Calculated properties

Q: What does DFT (PBEsol) give for NbP (P63/mmc) (started as NiAs type)?
A: The cell volume per atom is 15.5 Å3/atom.

Task: estimate the PBE+D3(BJ) result for Cs2CdPbBr6 (Fm-3m) (-1% biaxial strain in the (001) plane).
Answer: cell volume per atom 37.3 Å3/atom

Task: estimate the Stillinger-Weber (force field) result for Zn5S2Se2Te (I-4m2) (+3% uniaxial strain along [001]).
Answer: cell volume per atom 23.1 Å3/atom

Q: What does r2SCAN meta-GGA give for Pb3Nb2SnO9 (Cm)?
A: The cell volume per atom is 15.2 Å3/atom.

Q: What does PET-MAD-S 1.6 (machine-learned potential) give for WMoSiN (Pmm2) (+1% uniaxial strain along [010])?
A: The cell volume per atom is 12.8 Å3/atom.

Task: estimate the PET-OMat-S (machine-learned potential) result for Ru2Ir5Co5 (P3m1) (+2% biaxial strain in the (10-10) plane).
Answer: cell volume per atom 13.4 Å3/atom

Q: What does MACE-MPA-0 (machine-learned potential) give for Mg2SnTiO6 (P4/mmm)?
A: The cell volume per atom is 12.2 Å3/atom.

Q: What does DFT-LDA give for AlB3N4 (Imm2)?
A: The cell volume per atom is 10.0 Å3/atom.

Q: What does DFT (PBEsol) give for Mn2CoPd (P4/mmm)?
A: The cell volume per atom is 12.8 Å3/atom.

Q: What does MACE-MPA-0+D3(BJ) (machine-learned potential) give for AgCu3O2 (R-3m) (at 4 GPa)?
A: The cell volume per atom is 13.4 Å3/atom.

Task: estimate the SevenNet-l3i5 (machine-learned potential) result for Fe5Co2Pt2Ni (P4/mmm) (remark: doubtful: it relaxed to a cell whose proportions differ from the given one's by over 8%).
Answer: cell volume per atom 12.3 Å3/atom

Q: What does r2SCAN meta-GGA give for GaSc3N4 (P-43m)?
A: The cell volume per atom is 13.7 Å3/atom.

Q: What does DFT (PBEsol) give for ordered Zr0.5Ti0.5Ge (Pmmn)?
A: The cell volume per atom is 17.2 Å3/atom.

Task: estimate the DFT (PBE) result for OsTeSe (Pmn21).
Answer: cell volume per atom 21.8 Å3/atom

Task: estimate the CHGNet 0.3.0 (machine-learned potential) result for HfTi2Ta3N6 (Pmm2).
Answer: cell volume per atom 10.6 Å3/atom

Task: estimate the DFT (PBEsol) result for ordered HgS0.5Te0.5 (R-3m).
Answer: cell volume per atom 23.7 Å3/atom

Q: What does SevenNet-0 (machine-learned potential) give for Ru2RhPt (P3m1) (-1.2% uniaxial strain along [1-100])?
A: The cell volume per atom is 14.5 Å3/atom.

Q: What does DFT (PBE) give for rocksalt GaAs?
A: The cell volume per atom is 19.6 Å3/atom.
Experimentally, GaAs (F-43m) has a volume of 22.59 Å³/atom (diffraction).

Task: estimate the MACE-MPA-0 (machine-learned potential) result for Na2InSn (P63/mmc).
Answer: cell volume per atom 29.5 Å3/atom

Task: estimate the DFT (PBEsol) result for ZnSiN2 (R3m) (-1.6% biaxial strain in the (0001) plane).
Answer: cell volume per atom 10.2 Å3/atom

Task: estimate the DFT (PBE) result for MnSi12C2 (Imma).
Answer: cell volume per atom 14.6 Å3/atom

Q: What does GFN1-xTB (tight binding) give for ordered W0.75Mo0.25S1.75Se0.25 (P3m1) (-1% biaxial strain in the (0001) plane)?
A: The cell volume per atom is 17.0 Å3/atom.

Task: estimate the LAK result for D022 VAl3 (I4/mmm).
Answer: cell volume per atom 14.6 Å3/atom

Task: estimate the SevenNet-l3i5 (machine-learned potential) result for Mg2CdPAs (P3m1) (-1.2% biaxial strain in the (0001) plane).
Answer: cell volume per atom 21.0 Å3/atom

Task: estimate the DFT (PBEsol) result for RuCo2Si6 (P-3m1) (-3% uniaxial strain along [0001]).
Answer: cell volume per atom 13.1 Å3/atom

Task: estimate the DFT (PBE) result for ordered MgS0.5Te0.5 (P3m1) (+2% biaxial strain in the (11-20) plane).
Answer: cell volume per atom 29.6 Å3/atom

Q: What does PBE+D3 give for B1 CaSe?
A: The cell volume per atom is 25.8 Å3/atom.

Task: estimate the DFT-LDA result for MnZnTe2 (R3m) (remark: not the ground state).
Answer: cell volume per atom 27.9 Å3/atom

Q: What does r²SCAN+D4 give for BiInS2Te (Imm2) (at 2 GPa)?
A: The cell volume per atom is 28.9 Å3/atom.

Q: What does r²SCAN+rVV10 give for AuIn (P4/mmm) (started as P4/mmm)?
A: The cell volume per atom is 20.2 Å3/atom.

Q: What does DFT (PBE) give for NiPdAl2 (P21/m)?
A: The cell volume per atom is 13.6 Å3/atom.

Q: What does r2SCAN meta-GGA give for ordered Ta0.25Nb0.75As0.5P0.5 (Pmm2) (-1.2% uniaxial strain along [001])?
A: The cell volume per atom is 16.6 Å3/atom.